{"formula": "CoCuIr4O8", "sg": "#216", "xc": "r²SCAN", "remark": "doubtful: it includes the strain energy of another functional's geometry", "energy of formation [eV/atom]": -0.67}
{"formula": "ordered Si0.5Ge0.5", "sg": "#40", "xc": "MACE-MPA-0 (machine-learned potential)", "remark": "without LO-TO splitting", "top optical phonon [cm-1]": 396, "observed": "Si0.5Ge0.5 (diamond-type random alloy, Fd-3m): highest zone-centre phonon 490 cm⁻¹ (film, 300 K, Raman scattering)"}